| crystal | space group | case | theory | result | observed |
|---|---|---|---|---|---|
| trigonal IrAg2CuAl4 | #156 | uniaxial strain ε = -0.8% along [11-20] | HSE06 | density of states within about 0.2 eV of the Fermi level 0.185 states/eV per atom; energy relative to the unstrained cell 0.463 meV/atom; uniaxial stress, positive in tension -1.080 GPa | - |
| TaCo2Al | Fm-3m | -1.5% uniaxial strain along [110] | WC | density of states within about 0.2 eV of the Fermi level 0.462 states/eV per atom; mean Fermi velocity 2.810 10⁵ m/s; spin polarisation near the Fermi level 14.66 %; largest spin moment on one atom 1.001 μB | unstrained TaCo2Al (Fm-3m): ordered moment = 0.75 μB (for Co) |